trigonal In₆As₅N (P31m), +0.5% biaxial strain in the (10-10) plane by PBEsol (remark: without LO-TO splitting) => maximum zone-center phonon frequency (no LO-TO splitting) 475 1/cm
rhombohedral Mg₂Zn₃Al (R-3m), +0.8% biaxial strain in the (0001) plane by r2SCAN (remark: without LO-TO splitting) => maximum zone-center phonon frequency (no LO-TO splitting) 355 1/cm
Ca4CoCuAg2N2 (I4/mmm) by PBEsol (remark: without LO-TO splitting) => maximum zone-center phonon frequency (no LO-TO splitting) 758 1/cm
cubic NiV (Pm-3m) by PBEsol (remark: without LO-TO splitting) => maximum zone-center phonon frequency (no LO-TO splitting) 169 1/cm
MgHg2Zn3S6 (P3m1), at 0.5 GPa by PET-MAD-S 1.6 (machine-learned potential) (remark: without LO-TO splitting) => maximum zone-center phonon frequency (no LO-TO splitting) 392 1/cm
monoclinic Ta₂O₅ (C2/m), at 3 GPa by r2SCAN (remark: without LO-TO splitting) => maximum zone-center phonon frequency (no LO-TO splitting) 997 1/cm
rhombohedral YbOCl (R-3m) by r2SCAN+D3(BJ) (remark: doubtful: two programs disagree under rVV10; without LO-TO splitting) => maximum zone-center phonon frequency (no LO-TO splitting) 466 1/cm
Ga3PAsSb (P3m1), on the lattice of In3PAsSb by PET-MAD-S 1.6 (machine-learned potential) (remark: without LO-TO splitting) => maximum zone-center phonon frequency (no LO-TO splitting) 290 1/cm
monoclinic Cu₂CdSnSe₃Te (Cm), -1.5% biaxial strain in the (010) plane, other dimensions held by PBEsol (remark: without LO-TO splitting) => maximum zone-center phonon frequency (no LO-TO splitting) 227 1/cm
L12 VRh₃, -2.4% uniaxial strain along [001] by PET-MAD-S 1.6 (machine-learned potential) (remark: without LO-TO splitting) => maximum zone-center phonon frequency (no LO-TO splitting) 246 1/cm
tetragonal PtSO₄ (I-4) by MACE-MPA-0 (machine-learned potential) (remark: without LO-TO splitting) => maximum zone-center phonon frequency (no LO-TO splitting) 921 1/cm
trigonal BaSi₂ (P-3m1), +1.2% uniaxial strain along [0001] by HSE06 (remark: without LO-TO splitting) => maximum zone-center phonon frequency (no LO-TO splitting) 412 1/cm; vs observed: BaSi2 (orthorhombic, Pnma): highest zone-centre phonon = 486 cm⁻¹ (film, Raman microscopy)
rhombohedral Ra₂LaSbO₆ (R-3), on the lattice of Ra2LaBiO6 by PBEsol (remark: without LO-TO splitting) => maximum zone-center phonon frequency (no LO-TO splitting) 653 1/cm
trigonal K₂ThBr₆ (P-31m), -1% uniaxial strain along [11-20] by HSE06+D3(BJ) (remark: without LO-TO splitting) => maximum zone-center phonon frequency (no LO-TO splitting) 181 1/cm
rhombohedral Sb, -1% biaxial strain in the (11-20) plane by HSE12 (remark: without LO-TO splitting) => maximum zone-center phonon frequency (no LO-TO splitting) 173 1/cm; vs observed: unstrained Sb (A7 (Sb-I), R-3m): highest zone-centre phonon = 149.8 cm⁻¹ (300 K, Raman spectroscopy)
orthorhombic WMo₂ (Fmmm), on the lattice of NbMo2 by vdW-DF2 (remark: without LO-TO splitting) => maximum zone-center phonon frequency (no LO-TO splitting) 203 1/cm